Computed values

Mg₅Bi, (10-10) film, ~8 Å thick ({11-20} of the parent hexagonal lattice), outermost Mg replaced by In
functional: LDA
workfunction: 4.03 eV

Sc₆Sn₂O(111) in Fm-3m, film thickness 10.2 Å
functional: LDA
workfunction: 3.51 eV

L12 Pt₃In(311), film thickness 3.6 Å
functional: SG4
workfunction: 4.67 eV

CaRhBi₂(100) in P4/nmm, film thickness 6.8 Å
functional: r²SCAN
workfunction: 3.69 eV

Ni₂SnSb(001) in Pmmn, film thickness 13.5 Å
functional: PBEsol
workfunction: 4.42 eV

Sn₅BiSe₆(010) in C2/m, film thickness 12.4 Å
functional: r²SCAN
workfunction: 3.69 eV

Hf₃NbCN₂(010) in Imm2, film thickness 9.0 Å
functional: HSE06
workfunction: 3.04 eV

Ti2TaCu6 in P6/mmm, (11-20) surface, 10.9 Å film
functional: SG4
workfunction: 4.76 eV

Ta₃V₂C₅(110) in I4/mmm, film thickness 8.7 Å
functional: HSE06
workfunction: 3.70 eV

ZrNbGa(100) in I4/mmm, film thickness 7.6 Å
functional: HSE06
workfunction: 3.59 eV

Ta₅Mo₂(001) in C2/m, film thickness 14.3 Å
functional: r²SCAN+SOC
workfunction: 3.76 eV

rock-salt InSe in Fm-3m, (001) surface, 8.7 Å film
functional: HSE06
remark: doubtful
workfunction: 4.32 eV
experiment: InSe (R3m): work function 4.5 eV ((001) face, XPS secondary-electron cutoff)